First-principles data

| formula | space group | system | theory | remark | result | expt. |
|---|---|---|---|---|---|---|
| cubic CsVCl6 (cesium vanadium chloride) | F-43m, #216 | - | r2SCAN | doubtful | reciprocal of the direction-averaged inverse hole effective mass 2.382 m_e | - |
| trigonal Zr3C2N (10-10) surface | P-3m1, #164 | 8.5 Å slab | r2SCAN+SOC | - | electronic DOS in a window of about ±0.2 eV centered on the Fermi energy 0.553 states/eV per atom | - |
| IrAgGe2 | Pmn21 | - | PBEsol | - | electronic DOS in a window of about ±0.2 eV centered on the Fermi energy 0.334 states/eV per atom | - |
| monoclinic Au2Cs4HCl | P2/m, #10 | neutral native Cl interstitial (Cl_i), 32-atom supercell | r2SCAN | - | largest displacement of a host atom 5.044 Å | - |
| triclinic intermetallic Ta3WCo6 | P1, #1 | - | HSE06 | - | theoretical Eg 0.0 eV | - |
| trigonal TaCrN (tantalum chromium nitride) | P31m, #157 | (10-10) slab, 8.7 Å slab | HSE06 | - | magnetization M 0.9 μ_B/atom | - |
| monoclinic Sc2FeC2 (scandium iron carbide) | C2/m, #12 | - | SevenNet-l3i5 (machine-learned potential) | - | volume 13 A^3/atom | - |
| tetragonal intermetallic Zr4TiIn3 (100) surface | I4/mmm, #139 | 10.8 Å slab | r2SCAN+SOC | - | electronic DOS in a window of about ±0.2 eV centered on the Fermi energy 0.944 states/eV per atom | - |
| FePt4Ni3 | I4/mmm | - | r2SCAN | - | volume 13 A^3/atom | - |
| orthorhombic Ti7VSi8 (titanium vanadium silicide) | Pmmm, #47 | As dopant on a Si site (As_Si) (next to 4 Si, 7 Ti and 1 V), substitution level 1/16 | r2SCAN | - | unit cell dimension a 4.294 Å; lattice parameter b 7.160 Å; length of lattice vector c 7.497 Å; mean dopant-site bond length (CN = 12) 2.812 Å; ΔV/V (per-atom volumes) 1.642 % | - |
| BaSr3In4P4 | I4mm | - | r2SCAN | - | compression modulus 37 GPa | - |
| Sr3V2O8 | R-3m | - | HSE06 | - | mass density 4.438 g/cc; average nearest-neighbour interatomic distance 1.878 Å; unit cell dimension a 5.643 Å; length of lattice vector c 20.06 Å; average distance between Sr and its 6 nearest neighbours 2.650 Å | a = 5.621, c = 20.1 Å (powder X-ray diffraction) |
| CsMnVCl6 | P312 | neutral Cu interstitial, 27-atom cell | HSE12 | - | total magnetization of the cell 22 μ_B; maximum spin magnetic moment on a single atom 4.620 μ_B | - |
| tetragonal Ag2Cs3Cl3Br2 (100) surface | I4/mmm, #139 | 7.7 Å slab | HSE06 | - | theoretical Eg 3.5 eV | - |
| tetragonal intermetallic Sc2Au3Ag (110) surface | P4mm, #99 | 12.4 Å slab | SCAN+rVV10 | - | work function 4.4 eV | - |
| intermetallic Sc2Ni2Zn | - | (010) surface slab, film thickness ~8 Å, plane indexed on the ordered lattice, Pt replacing the outermost Ni atoms | HISS | doubtful | work function 4.1 eV | - |